Computed values

The (1 1 0) face of Co1 Ga1 Hf1 Ni1 (F-43m) (film thickness 6.3 Å) was studied in PBEsol+DMFT, where its largest lasting moment of a d shell in the paramagnet equals 0.391 μB, its largest instantaneous moment of a d shell equals 1.491 μB and its mass enhancement of the quasiparticles equals 1.471.
Within DFT-PBEsol, Co4 Ga1 Se8 (F-43m) is found to have a Poisson's ratio (Hill average) of 0.402, a longitudinal speed of sound in a polycrystal of 3.763 km/s, a transverse speed of sound in a polycrystal of 1.521 km/s and an elastic Debye temperature of 191.9 K.
Within DFT (r2SCAN), the (010) surface of Ni5Si (Cmmm) (20.4 Å film) is found to have a net magnetic moment of 0.3 μB/atom.
Within hybrid DFT (HSE06), a neutral Y vacancy (next to 6 Se) in ordered YTlS0.5Se1.5 (P3m1) (simulation box of 32 atoms) (remark: doubtful) is found to have a net spin moment of the cell of 1 μB.
Within hybrid DFT (HSE06), a neutral Ti-on-Co antisite in Al2 Co1 Ti2 (I4mm) (25-atom supercell, referenced to the pure elements) (remark: doubtful: it includes the strain energy of another functional's geometry) is found to have a formation energy of 1.7 eV.
Within DFT-PBEsol, a neutral Sn-on-Rh antisite in Ir1 La1 P1 Rh1 Sn1 (P4/nmm) (30-atom supercell, referenced to the pure elements) is found to have a formation energy of 2.5 eV.
The (100) surface of NbRu3 (I4/mmm) (5.8 Å film) was studied in hybrid DFT (HSE06), where its work function equals 4.5 eV.
The (10-11) face of magnesium hafnate (R-3) (film thickness 8.7 Å) was studied in hybrid DFT (HSE06), where its surface energy equals 1.6 J/m2.
Within DFT-PBEsol, PdAu2In (I-4m2) is found to have a volume of 17 Å³/atom.
Sn substituting for Ta in 1T-TaS2 (P-3m1) (1 in 18) was studied in r²SCAN+rVV10 (remark: doubtful: the cells may differ in a second way, such as a distortion that only some of them made, so their differences needn't come from the stated change), where its density of states within about 0.4 eV of the Fermi level equals 0.421 states/eV per atom.
Within PET-OMat-S (machine-learned potential), Ni incorporated on the Zn sublattice (next to 4 Al and 8 Zn) in Al1 Zn3 (P4/mmm) (substituted fraction x = 1/24) is found to have a substitution energy of -0.7 eV.
Within SevenNet-l3i5 (machine-learned potential), a neutral Ga vacancy (site 2 of 5) in Ga5AlN5As (P3m1) (48-atom cell, from the pure elements) is found to have a formation energy of 3.5 eV.
A two-dimensional structure of orthorhombic silicon diphosphide (Pnma) (3 ML) was studied in r²SCAN+D3(BJ), where its calculated smallest direct gap equals 1.559 eV. Measurements on bulk SiP2 (orthorhombic layered, Pnma) find a smallest direct gap of 2.26 eV (polarisation-resolved reflectance contrast).
Within DFT (r2SCAN), the (1 1 0) face of In1 Ir1 Y2 (P4/mmm) (film thickness 7.3 Å) is found to have a surface energy of 1.1 J/m2.
Within r²SCAN+SOC, the (010) surface of Sc5As4Se (Immm) (5.4 Å film) (remark: doubtful: it includes the strain energy of another functional's geometry) is found to have a surface energy of 0.7 J/m2.
Within TASK, a (0001) surface slab of Ge1 Ir1 Zn2 (thickness t ≈ 8 Å (ordered-cell indices)) is found to have a density of states within about 0.2 eV of the Fermi level of 0.194 states/eV per atom.
The (100) surface of AgCu2Al2 (P4/mbm) (10.7 Å film) was studied in DFT (LDA), where its work function equals 4.7 eV.
Within DFT-PBEsol, a neutral Cu vacancy in Cu2 Se5 Sr2 Zr1 (C2/m) (30-atom supercell, referenced to the pure elements) is found to have a formation energy of 0.6 eV.
Within SevenNet-l3i5+D3(BJ) (machine-learned potential), a neutral Ca-on-Sn antisite in Ca1 K2 O4 Sn1 (P2/m) (32-atom supercell, referenced to the pure elements) is found to have a formation energy of 0.5 eV.
Within PET-OMat-S (machine-learned potential), ordered WSe0.5S0.25Te1.25 (Cm) (remark: doubtful: it includes the strain energy of another functional's geometry) is found to have an energy of mixing from W4Se3Te5 and W4S3Te5 in the Cm structure of 1.184 meV/atom.
Within rev-vdW-DF2, the (110) surface of ScV2 (I4/mmm) (9.0 Å film) is found to have a work function of 4.1 eV.
Within DFT-PBEsol, Al incorporated on the Ge sublattice (site 3 of 3) in Ca2 Ge4 Pt3 Ta1 (C222) (substituted fraction x = 1/12) is found to have a substitution energy of 0.7 eV.
Within hybrid DFT (HSE06), Ag1 In1 Mg1 Se3 (Cm) is found to have a shortest distance between two atoms of 2.538 Å.
S incorporated on the N sublattice (site 3 of 6) in Hf2 N3 Zr2 (Cm) (substituted fraction x = 1/18) was studied in DFT-PBEsol, where its mean distance from the doped site to its 6 nearest neighbours equals 2.464 Å and its change in volume per atom equals 2.111 %.